indium antimonate (Cmcm, #63) by PBEsol (remark: without LO-TO splitting) => highest optical phonon frequency at Γ 760 cm⁻¹
TiV2Ga3 (Cmmm), +2.4% uniaxial strain along [010] by PET-OMAD-S (machine-learned potential) (remark: without LO-TO splitting) => highest optical phonon frequency at Γ 307 cm⁻¹
CoNi4Al5 (P4/mmm) by PET-OMat-S (machine-learned potential) (remark: without LO-TO splitting) => highest optical phonon frequency at Γ 358 cm⁻¹
Br2ClI3Rb2Zr (Cm, #8), +3% [001] uniaxial strain, lateral dimensions fixed by PBEsol (remark: without LO-TO splitting) => highest optical phonon frequency at Γ 295 cm⁻¹
P2SrTl2 (P63/mmc, #194) by r2SCAN (remark: without LO-TO splitting) => highest optical phonon frequency at Γ 250 cm⁻¹
B3 beryllium telluride by HSE06 (remark: without LO-TO splitting) => highest optical phonon frequency at Γ 474 cm⁻¹; vs experimental value: BeTe (F-43m): highest zone-centre phonon = 461 cm⁻¹ (film, Raman scattering)
MgSb2 (Immm, #71) by PBEsol (remark: without LO-TO splitting) => highest optical phonon frequency at Γ 191 cm⁻¹
AsIn2P (I-42d, #122) by r2SCAN (remark: without LO-TO splitting) => highest optical phonon frequency at Γ 319 cm⁻¹
Li2GeSe3 (Imm2) by PET-MAD-S 1.6+D3(BJ) (machine-learned potential) (remark: without LO-TO splitting) => highest optical phonon frequency at Γ 381 cm⁻¹
As3GeMg2PPb (P1, #1), lattice parameters set to Mg2SnPbPAs3 values by HSE06 (remark: without LO-TO splitting) => highest optical phonon frequency at Γ 331 cm⁻¹
CdHg3Te4 (I-42m, #121), shear strain of +2.25% between the [001] and [110] directions by PBEsol (remark: without LO-TO splitting) => highest optical phonon frequency at Γ 150 cm⁻¹
VIr2Zn (P4/mmm), -1% biaxial strain in the (001) plane by r2SCAN (remark: without LO-TO splitting) => highest optical phonon frequency at Γ 297 cm⁻¹